Simulation summary

- TmAgSi (P-62m): r2SCAN with spin–orbit coupling (remark: The undoped crystal's own electrons and holes change the coefficient by 10 μV/K or more up to 10²¹ per cm³ at 300 K, up to 10²¹ at 600 K and up to 10²¹ at 900 K, and the second set's often at heavier doping and lower temperature too. Those values, of which some even have their sign reversed, hang on the overlap, and on giving electrons and holes the same relaxation time. r2SCAN can close a real gap. In the DFT code and without spin-orbit coupling, HSE06 gives these bands no gap) σ/τ (undoped, 300 K) 42 ×10¹⁸ per Ω m s, σ/τ (undoped, 600 K) 46 ×10¹⁸ per Ω m s, σ/τ (undoped, 900 K) 51 ×10¹⁸ per Ω m s
- AgZnPO4 (P21/c): DFT-r2SCAN mean atomic volume 14.0 Å3/atom [experiment: volume 14.08 Å³/atom (296 K, diffraction)]
- K6MnTe4 (P63mc): r2SCAN+rVV10 average K vibrational frequency ωav 104 cm⁻¹, average Mn vibrational frequency ωav 149 cm⁻¹, average Te vibrational frequency ωav 78 cm⁻¹
- D019 Ir₃Mo, at a temperature of 600 K: DFT-r2SCAN phonon frequency at which cumulative κ_lat reaches 50% of the total 104 cm⁻¹, phonon frequency at which cumulative κ_lat reaches 90% of the total 166 cm⁻¹
- chalcopyrite ZnSiP₂, holes: PBEsol on HSE06 bands with spin–orbit coupling (remark: The power factor isn't converged with the carriers' mesh of wavevectors) 300 K effective mass for conductivity in the a direction 0.54 mₑ, inertial (conductivity) effective mass parallel to c at room temperature 0.44 mₑ
- InCuGeS₄ (I4̄): DFT-r2SCAN ωLO,max 397 cm⁻¹
- TbCuS2 (P21/c): DFT-r2SCAN r.m.s. amplitude of vibration of sulfur parallel to the a axis at 298 K 0.085 Å, rms displacement of S along the b axis at 298 K 0.080 Å, S c-axis RMS displacement at 298 K 0.083 Å
- VKCs₂F₆ (R3̄m): r2SCAN+U specific heat at constant volume at 298 K 0.477 J/(g K)